First-principles data

crystal	symmetry	system	measured	method	remark	atomic volume [Å³/atom]
rhombohedral CoNi3Si4	R3	+1% biaxial strain in the (0001) plane	-	MACE-MPA-0 (machine-learned potential)	-	11.2
cubic MnGa4	Im-3m	-	-	PBEsol	-	16.8
CdHg2SeTe2	P3m1	-	-	Stillinger-Weber (force field)	-	31.7
hexagonal LaRu3Si2	P6/mmm	-	LaRu3Si2 (P63/m): volume = 16.55 Å³/atom (diffraction)	PET-OMAD-S (machine-learned potential)	-	16.3
rhombohedral ordered Cd0.5Zn0.5O	R3m	-1.5% biaxial strain in the (10-10) plane	-	r²SCAN	-	13.7
trigonal ordered CuIn0.5Ga0.5O2	P-3m1	-	-	r²SCAN	-	12.3
monoclinic CaCoSn2O6	C2/c	-	-	PBE+U	-	13.2
SrZrPd2Sb2	R3m	-	-	PET-OMat-S (machine-learned potential)	-	25.0
trigonal CdGeN2	P3m1	+3% biaxial strain in the (10-10) plane	-	MACE-MPA-0 (machine-learned potential)	-	14.4
rock-salt LaAs	-	-	volume = 28.72 Å³/atom (diffraction)	PBEsol	-	28.4
hexagonal RePt9	P-6m2	-	-	GFN1-xTB (tight binding)	doubtful: it relaxed to a cell whose proportions differ from the given one's by over 8%	17.4
rhombohedral Cs3Gd2Cl6Br3	R-3c	-	-	PBE+U	-	37.1